DFT results

Task: estimate the DFT-PBE result for ScBN2 (C2/m).
Answer: lattice constant a 11.20 Å, lattice constant b 2.702 Å, lattice constant c 5.508 Å, density 3.701 g/cm³, mean distance to the nearest neighbour 1.653 Å and β of the conventional cell 115.7 °

Q: What does DFT (r2SCAN) give for ordered CdS0.25Se0.25Te0.5 (P3m1) ((0001) plane strained biaxially by -0.75%)?
A: The lattice constant a is 4.414 Å, the lattice constant c is 14.61 Å, the density is 5.497 g/cm³, the mean distance to the nearest neighbour is 2.674 Å, the shortest distance from Se to its first shell of neighbours is 2.654 Å and the longest distance from Se to its first shell of neighbours is 2.681 Å.

Q: What does DFT (LDA) give for ordered Si0.5Ge0.25Sn0.25 (P-4m2) ((001) plane strained biaxially by -2.4%)?
A: The lattice constant a is 3.950 Å, the lattice constant c is 5.862 Å, the density is 4.493 g/cm³, the mean distance to the nearest neighbour is 2.428 Å, the shortest distance from Sn to its first shell of neighbours is 2.527 Å and the longest distance from Sn to its first shell of neighbours is 2.527 Å.

Q: What does DFT-PBEsol give for HfTiO4 (P21212)?
A: The lattice constant a is 4.693 Å, the lattice constant b is 5.062 Å, the lattice constant c is 5.608 Å, the density is 7.238 g/cm³, the mean distance to the nearest neighbour is 1.951 Å and the shortest distance from O to its first shell of neighbours is 1.894 Å.
As measured, HfTiO4 (Pbcn) has a density of 7.21 g/cm³.

Q: What does DFT-PBEsol give for cubic perovskite CsCaF3 (Pm-3m)?
A: The lattice constant a is 4.487 Å, the density is 4.229 g/cm³, the mean distance to the nearest neighbour is 2.429 Å, the shortest distance from Ca to its first shell of neighbours is 2.243 Å and the longest distance from Ca to its first shell of neighbours is 2.243 Å.
In the lab, it shows a = 4.526 Å.

Q: What does DFT-PBE give for Ba2TiSnO6 (Pmm2) (+1.5% uniaxial strain along [001])?
A: The lattice constant a is 4.089 Å, the lattice constant b is 8.125 Å, the lattice constant c is 4.242 Å, the density is 6.330 g/cm³, the mean distance to the nearest neighbour is 2.153 Å and the shortest distance from O to its first shell of neighbours is 1.817 Å.

Task: estimate the PBE+D3(BJ) result for AlB3N4 (Imm2) (at 2 GPa).
Answer: lattice constant a 2.631 Å, lattice constant b 12.58 Å, lattice constant c 4.697 Å, density 2.466 g/cm³, mean distance to the nearest neighbour 1.496 Å and shortest distance from N to its first shell of neighbours 1.363 Å

Q: What does DFT-PBEsol give for MgNb2O6 (P4_2/mnm) ((001) plane strained biaxially by -0.5%)?
A: The lattice constant a is 4.699 Å, the lattice constant c is 9.180 Å, the density is 5.015 g/cm³, the mean distance to the nearest neighbour is 1.985 Å, the shortest distance from Nb to its first shell of neighbours is 1.972 Å and the longest distance from Nb to its first shell of neighbours is 1.989 Å.
Measurements on unstrained MgNb2O6 (columbite, Pbcn) find a density of 5.04 g/cm³.

Task: estimate the DFT-PBEsol result for CoNi3Si4 (R3) (-1% biaxial strain in the (0001) plane).
Answer: lattice constant a 6.229 Å, lattice constant c 7.722 Å, density 6.669 g/cm³, mean distance to the nearest neighbour 2.322 Å, shortest distance from Ni to its first shell of neighbours 2.325 Å and longest distance from Ni to its first shell of neighbours 2.755 Å

Task: estimate the DFT-PBEsol result for Hf2ZrAl (Pmm2).
Answer: lattice constant a 3.095 Å, lattice constant b 4.961 Å, lattice constant c 5.293 Å, density 9.709 g/cm³, mean distance to the nearest neighbour 3.013 Å and shortest distance from Zr to its first shell of neighbours 3.021 Å

Task: estimate the DFT-PBE result for MnSnSe3 (R3) (under uniaxial strain of +2% in the [0001] direction).
Answer: lattice constant a 6.753 Å, lattice constant c 19.08 Å, density 5.428 g/cm³, mean distance to the nearest neighbour 2.591 Å, shortest distance from Sn to its first shell of neighbours 2.804 Å and longest distance from Sn to its first shell of neighbours 2.866 Å

Q: What does DFT-PBEsol give for BiScO3 (Pnma) (under uniaxial strain of -3% in the [100] direction)?
A: The lattice constant a is 5.667 Å, the lattice constant b is 8.072 Å, the lattice constant c is 5.600 Å, the density is 7.830 g/cm³, the mean distance to the nearest neighbour is 2.130 Å and the shortest distance from Sc to its first shell of neighbours is 2.087 Å.

Task: estimate the DFT-PBE result for YNbPtZn (Pm) ((001) plane strained biaxially by -1%).
Answer: lattice constant a 3.377 Å, lattice constant b 4.413 Å, lattice constant c 5.320 Å, density 9.480 g/cm³, mean distance to the nearest neighbour 2.703 Å and shortest distance from Nb to its first shell of neighbours 2.634 Å

Q: What does rev-vdW-DF2 give for Al3B5N8 (Pmm2) (pressurized to 3 GPa)?
A: The lattice constant a is 2.698 Å, the lattice constant b is 5.912 Å, the lattice constant c is 9.686 Å, the density is 2.655 g/cm³, the mean distance to the nearest neighbour is 1.523 Å and the shortest distance from Al to its first shell of neighbours is 1.692 Å.

Task: estimate the DFT-PBE result for NaCo5O3F5 (Cm) (under uniaxial strain of -1.5% in the [010] direction) (remark: not the ground state).
Answer: lattice constant a 10.63 Å, lattice constant b 5.903 Å, lattice constant c 6.260 Å, density 4.678 g/cm³, mean distance to the nearest neighbour 1.976 Å and shortest distance from O to its first shell of neighbours 1.842 Å

Q: What does PBE+D3(BJ) give for ordered In0.25Ga0.75Te0.25Se0.75 (P3m1) ((0001) plane strained biaxially by -1.5%)?
A: The lattice constant a is 3.854 Å, the lattice constant c is 16.47 Å, the density is 5.397 g/cm³, the mean distance to the nearest neighbour is 2.533 Å, the shortest distance from Te to its first shell of neighbours is 2.620 Å and the longest distance from Te to its first shell of neighbours is 2.620 Å.